First-principles data

We ran DFT (r2SCAN) on B₂CoIr₂Sc [#66] (biaxial ε_∥ = +1%, (010) plane) and found that its volume is 12.2 Å3/atom.
When Pd₂VW [#65] is calculated with DFT-LDA, the volume is 14.0 Å3/atom.
When AlCo₂La₂Si [#99] is calculated with AM05, the volume is 19.8 Å3/atom.
When FeInLa₂O₆ [#148] is calculated with DFT (PBEsol) (remark: not the ground state), the volume is 12.9 Å3/atom.
When LaLuP₂ [#123] is calculated with hybrid DFT (HSE06), the volume is 24.7 Å3/atom.
When SrGe2Br5Cl [Cm] is calculated with r2SCAN+rVV10, the volume is 31.1 Å3/atom.
In the lab, Sn2S3 (Pnma) shows a volume of 23.34 Å³/atom (diffraction). We ran DFT-LDA on tin sesquisulfide [#12] and found that its volume is 21.6 Å3/atom.
We ran MACE-MPA-0 (machine-learned potential) on Au₂MgMnN₂Ni₄ [#139] (remark: not the ground state) and found that its volume is 12.0 Å3/atom.
We ran DFT (r2SCAN) on K3YNb2O8 [P-3m1] and found that its volume is 17.5 Å3/atom.
When ZrRuIrAl [Imm2] is calculated with MACE-MPA-0 (machine-learned potential), the volume is 15.7 Å3/atom.
When MoPt₂Si₃Zr₃ [#38] is calculated with PET-OMat-S (machine-learned potential), the volume is 16.7 Å3/atom.
As measured, MgNb2O6 (Pbcn) has a volume of 11.31 Å³/atom (diffraction). We ran HISS+SOC on MgNb2O6 [C2/m] and found that its volume is 12.2 Å3/atom.
When Zr3IrCuNiAl3 [P-6] is calculated with SOGGA, the volume is 16.2 Å3/atom.
We ran DFT (PBEsol) on NiRuSc₂ [#123] (at a pressure of 20 GPa) and found that its volume is 13.9 Å3/atom.
As measured, Au2InZr (Fm-3m) has a volume of 19.05 Å³/atom (diffraction). When Au₂InZr [#47] is calculated with hybrid DFT (HSE06), the volume is 19.8 Å3/atom.
When In4NPAs2 [P-42m] is calculated with HSE12s, the volume is 23.8 Å3/atom.
In the lab, unstrained CrB4 (Immm) shows a volume of 7.45 Å³/atom (diffraction). We ran r2SCAN+rVV10 on CrB4 [Immm] (-0.8% biaxial strain in the (001) plane) and found that its volume is 7.2 Å3/atom.
When MgHg5Se4Te2 [P3m1] (+1% biaxial strain in the (0001) plane) is calculated with LC-ωPBE, the volume is 29.7 Å3/atom.
Measurements on VRh3 (Pm-3m) find a volume of 13.66 Å³/atom (diffraction). When VRh3 [Pm-3m] is calculated with PET-OMat-S (machine-learned potential), the volume is 13.7 Å3/atom.
We ran hybrid DFT (HSE06) on Cd₃Hg₂SSe₄ [#160] and found that its volume is 28.5 Å3/atom.
We ran DFT-LDA on Ba₂O₆SeZn [#225] (biaxial ε_∥ = +2.4%, (001) plane) and found that its volume is 12.4 Å3/atom.
We ran MACE-MPA-0 (machine-learned potential) on Sn2Ge4Se2Te3S [Cm] and found that its volume is 27.5 Å3/atom.
When Pt3Te4Se2 [R3] is calculated with HSE06+D3(BJ), the volume is 21.7 Å3/atom.
We ran BEEF-vdW on Al₄CdSr [#65] and found that its volume is 22.8 Å3/atom.